Computed values

Compound, Symmetry, System, measured, Theory, Remark, Result
Al₃BP₂As₂, R3m, "As_P× (site 1 of 2), 32-atom supercell, referenced to the pure elements", -, DFT (PBEsol), -, defect formation energy 0.42 eV
perovskite NaCoF₃, -, -, "volume = 11.83 Å³/atom (293 K, diffraction)", DFT (PBEsol), not the ground state, mean atomic volume 11.6 A^3/atom
Ta₅W₄, I4/mmm, -, -, PET-OMAD-S (machine-learned potential), -, C44 67.80 GPa; ν (Hill average) 0.358; longitudinal sound speed in the polycrystalline material 4.147 km s⁻¹; S-wave velocity of the polycrystalline material 1.949 km s⁻¹; Debye temperature from elastic constants 255.4 K
V₄Cr, R3̄m, "(101̄1) surface plane, thickness t = 13.8 Å", -, DFT (PBEsol), -, E_vac − E_F 3.79 eV
Fe₃CoB₂, Fmm2, -, -, DFT (r2SCAN), -, electronic DOS in a window of about ±0.4 eV centered on the Fermi energy 0.534 states/eV per atom; spin polarisation in the vicinity of the Fermi level -54.76 %; largest local spin magnetic moment μ_spin 2.566 μB; ΔE_mix vs. I4/mcm Fe₂B and I4/mcm Co₂B -5.255 meV atom⁻¹
Hf₃MoRu₂, P4/mmm, -, -, hybrid DFT (HSE06), -, calculated band gap 0.00 eV
Ti2W2C3, C2/m, -, -, DFT (PBEsol), -, Debye temperature from elastic constants 595.8 K
CaAu₃Sn₃, P2₁/m, "(010) surface plane, thickness t = 7.0 Å", -, vdW-DF2, -, electronic DOS in a window of about ±0.2 eV centered on the Fermi energy 0.324 states/eV per atom
Pd₅AgZn₄, P4/mmm, -, -, DFT (r2SCAN), -, formation energy -0.52 eV atom⁻¹
Pb3Sn2Se5, Immm, "(010) surface, 9.1 Å film", -, r2SCAN+rVV10, -, electron affinity 3.64 eV
SrSn₂Se₃, Pmc2₁, -, -, DFT (PBEsol), -, formation energy -0.90 eV atom⁻¹
BaPt₂Al₂, I4/mmm, "(101) surface plane, thickness t = 8.0 Å", -, DFT (LDA), doubtful: it includes the strain energy of another functional's geometry, surface energy σ 1.17 J m⁻²
Ba₂Mg₆Ga₃, P31m, -, -, hybrid DFT (HSE06), -, electronic DOS in a window of about ±0.4 eV centered on the Fermi energy 0.537 states/eV per atom
Ir₂NiO₆, P4₂/mnm, -, -, PET-OMat-S (machine-learned potential), -, G_Hill 93.83 GPa; aggregate Young's modulus Y (VRH) 246.2 GPa; C11 264.2 GPa; C12 189.1 GPa; C13 160.3 GPa; C33 454.1 GPa
Ta₄Pt, I4/m, "(100) surface plane, thickness t = 10.6 Å", -, DFT (LDA), doubtful: it includes the strain energy of another functional's geometry, surface energy σ 2.79 J m⁻²
MgNbRuAl, F4̄3m, "Al_Nb×, 32 atoms per supercell", -, optB86b-vdW, -, largest local spin magnetic moment μ_spin 0.001 μB
PdPtGe, P3m1, -, -, SevenNet-l3i5 (machine-learned potential), doubtful: it relaxed to a cell whose proportions differ from the given one's by over 8%, lowest zone-center optical phonon frequency (negative if imaginary) 54.81 cm^-1
MgHfAl₂, P4/mmm, "Ag_Mg, 1 out of 8", -, hybrid DFT (HSE06), -, electronic DOS in a window of about ±0.4 eV centered on the Fermi energy 0.251 states/eV per atom
Sc₂Hf₂Zr, R3̄m, "(101̄1) surface plane, thickness t = 8.2 Å", -, optB88-vdW, -, E_vac − E_F 3.72 eV
Sn₂Si₆C₅Ge₃, Pm, "V_Si× (site 3 of 6), 32 atoms per supercell", -, GFN1-xTB (tight binding), -, electronic DOS in a window of about ±0.4 eV centered on the Fermi energy 0.171 states/eV per atom
zircon (ZrSiO₄), -, "C_Si, 1 out of 6", -, MACE-MPA-0 (machine-learned potential), -, substitution energy E_sub 5.89 eV
TaWAu, P4/nmm, -, -, PET-OMAD-S (machine-learned potential), -, C44 97.85 GPa; ν (Hill average) 0.345; longitudinal sound speed in the polycrystalline material 4.281 km s⁻¹; S-wave velocity of the polycrystalline material 2.081 km s⁻¹; Debye temperature from elastic constants 272.9 K
tetragonal SrCuO₂, -, "Pb_Sr, 1 out of 8", -, PET-OMat-S (machine-learned potential), -, substitution energy E_sub 4.01 eV
Cd₃Zn₂SeTe₄, R3m, "(112̄0) surface plane, thickness t = 8.8 Å", -, DFT (r2SCAN), -, electron affinity 3.71 eV
RbNaS, P4/nmm, "(100) surface plane, thickness t = 7.0 Å", -, DFT (PBEsol), -, surface energy σ 0.41 J m⁻²
RuAl2, I4/mmm, "Pb substituting for Ru, 1 in 16", -, WC, doubtful: it includes the strain energy of another functional's geometry, substitution energy E_sub 5.03 eV
CaAuBiSe₃, P2₁/m, "(001) surface plane, thickness t = 9.5 Å", -, PBEsol+D3, -, VBM depth below vacuum 5.29 eV
CsKPb₂Br₆, Amm2, -, -, DFT (r2SCAN), -, density ρ 4.803 g cm⁻³; average distance from each atom to its closest neighbor 3.117 Å; lattice parameter along the a axis 11.37 Å; b lattice parameter 4.461 Å; length of lattice vector c 14.54 Å; mean separation ⟨d⟩ between cesium and its 8 closest neighbors 3.723 Å
BaIr₂Sn₂, I4/mmm, "V_Sn×, 25-atom supercell, referenced to the pure elements", -, DFT (r2SCAN), -, defect formation energy 2.71 eV
Ti₂AlN MAX phase, -, "Si_Al, 1 out of 8", -, DFT (r2SCAN), -, electronic DOS in a window of about ±0.4 eV centered on the Fermi energy 0.418 states/eV per atom
Ge2SnCl7F, Cm, -, -, r2SCAN+rVV10, -, harmonic average of the effective mass of holes over crystal directions 1.044 m₀; ΔE_mix vs. C2/m Ge₂SnF₈ and C2/m Ge₂SnCl₈ 12.83 meV atom⁻¹
InGaSe₃, Cc, -, -, r2SCAN+D3(BJ)-ATM, -, formation energy -0.69 eV atom⁻¹